Calculated properties

Compound  Space group  System  experimental value  Functional  Remark  Result
Hf2S2Se4Zr  Cm  at 2 GPa  -  r2SCAN+D3(BJ)  -  longest distance from Zr to its first shell of neighbours 2.693 Å; change in volume -5.188 %
NiRh5  P-6m2  -  -  TPSS  -  formation energy 0.1 eV/atom
O8Ti3V  C2/m  +3% uniaxial strain along [010]  -  DFT (r2SCAN)  -  net magnetic moment 0.1 μB/atom
GeNiPtSi  Pm  at 10 GPa  -  DFT (PBE)  -  lattice constant a 5.375 Å; lattice constant b 3.494 Å; lattice constant c 5.860 Å; density 10.70 g/cm³; mean distance to the nearest neighbour 2.346 Å; shortest distance from Ge to its first shell of neighbours 2.310 Å
Se5Te  C2  +3% biaxial strain in the (010) plane  -  SevenNet-l3i5+D3(BJ) (machine-learned potential)  -  energy relative to the unstrained cell 6.594 meV/atom; mean in-plane stress, positive in tension 1.298 GPa
Mg2AsI  R3m  -  -  MACE-MPA-0 (machine-learned potential)  without LO-TO splitting  highest zone-center phonon frequency 328 cm-1
WO3  P4/nmm  -  WO3 (P21/c): electron mass 0.9 m_e (298 K, approximate value)  DFT (PBEsol)  doubtful  mean electron effective mass 0.24 m_e
BiCuMg  F-43m  on the lattice of MgCuSn  -  DFT (PBEsol)  -  mean distance to the nearest neighbour 2.666 Å; mean distance from the Bi site to its 4 nearest neighbours 2.666 Å
As3In4N  P-43m  -  -  GFN1-xTB (tight binding)  -  volume 25 Å³/atom
Ge3O8Si  Cmmm  -  -  DFT (PBE)  -  mean electron effective mass 0.26 m_e
Al2Ga2PSb3  P3m1  +1.5% biaxial strain in the (0001) plane  -  PET-OMat-S (machine-learned potential)  -  volume 28 Å³/atom
MoIr  P-3m1  -  -  RPBE  -  formation energy 0.1 eV/atom
AuInSeTe  P3m1  at 2 GPa  -  PBE+D3  -  calculated band gap 0.0 eV
Co3InO6  R3  -  -  WC  -  hole mass (harmonic mean over directions) 3.889 m_e
TaSbO5  P1  P1 order with 67% unlike pairs  -  DFT (PBEsol)  -  mean electron effective mass 0.51 m_e
Co3Fe13  P4/mmm  +1.5% biaxial strain in the (001) plane  -  DFT (PBE)  -  lattice constant a 5.788 Å; lattice constant c 5.605 Å; density 7.984 g/cm³; mean distance to the nearest neighbour 2.477 Å; shortest distance from Fe to its first shell of neighbours 2.473 Å; longest distance from Fe to its first shell of neighbours 2.487 Å
CuI4Sb  P2/m  -  -  MACE-MPA-0+D3(BJ) (machine-learned potential)  -  lowest optical phonon at the zone centre (negative if imaginary) -63.79 cm⁻¹
rhombohedral KNbO3  R3m  -  -  revPBE  -  calculated smallest direct gap 3.387 eV
Cs2NaLaCl6 (cesium sodium lanthanum chloride)  Fm-3m  on the lattice of Cs2NaInCl6  -  HSE06@PBE  -  calculated smallest direct gap 6.729 eV
Bi2FeO6Ru  R3  -3% biaxial strain in the (11-20) plane  -  DFT (PBEsol)  -  volume 12 Å³/atom
GeHfO8SiZr  Cm  -  -  DFT (PBE)  doubtful  mean electron effective mass 1.03 m_e
CuPt-ordered GaInSb2  -  -2% biaxial strain in the (0001) plane  -  PET-OMat-S (machine-learned potential)  -  energy relative to the unstrained cell 7.198 meV/atom; mean in-plane stress, positive in tension -1.775 GPa
cubic lead titanium oxide  Pm-3m  started as Pm-3m  PbTiO3 (P4mm): Debye temperature 337 K (polycrystal, calorimetric, specific heat)  MACE-MPA-0 (machine-learned potential)  -  elastic Debye temperature 476.1 K
Mo3S8Sn  P-6m2  -  -  GFN1-xTB (tight binding)  doubtful: it relaxed to a cell whose proportions differ from the given one's by over 8%; without LO-TO splitting  highest zone-center phonon frequency 401 cm-1